First-principles data

According to r2SCAN+rVV10, Hf2NbIn [Cmcm, #63] has a density of 11.50 g/cm³, an energy above competing phases of 16 meV/atom, a cohesive energy of 5.87 eV/atom and a states at Fermi level of 0.82 per eV per atom.
At the r2SCAN level, Y2Ru5Ga9 [I4/mmm] shows a magnetic moment of 0.00 μB/atom.
According to r2SCAN, Pd7Zn [Fm-3m, #225] has a formation energy of -0.18 eV/atom.
At the HSE06 level, CaGaP [Pnma, #62] shows a formation energy of -0.87 eV/atom.
According to HSE06, X2-Y2SiO5 [C2/c] has a theoretical least direct gap of 6.51 eV and a theoretical band gap with spin-orbit coupling of 6.51 eV. In experiments on Y2SiO5 (C2/c), the optical gap is 6.69 eV (8 K).
At the r2SCAN level, SrLu2O4 [Pnma, #62] shows a static dielectric constant of 17.1.
According to r2SCAN, Zr3Cu2Tl2 [I4/mmm, #139] has a density of 9.39 g/cm³, an energy above competing phases of 192 meV/atom, a cohesive energy of 4.16 eV/atom and a states at Fermi level of 0.50 per eV per atom.
According to r2SCAN, YAl3Ge3 [Cmc21, #36] has a magnetic moment of 0.00 μB/atom.
At the r2SCAN+rVV10 level, NiSi3P4 [I-42m, #121] shows a density of 3.22 g/cm³, an energy above competing phases of -18 meV/atom and a cohesive energy of 4.50 eV/atom.
According to r2SCAN+rVV10, Ti4GaC2 [Cmcm, #63] has a bulk modulus of 182 GPa.
At the r2SCAN+rVV10 level, AgCd2AlSe4 [I-42m] shows a volume of 26.3 Å³/atom.
At the HSE06, with r2SCAN's spin-orbit correction level, osarsite (OsAsS) [P21/c] shows a theoretical band gap in the photodiode of 1.81 eV.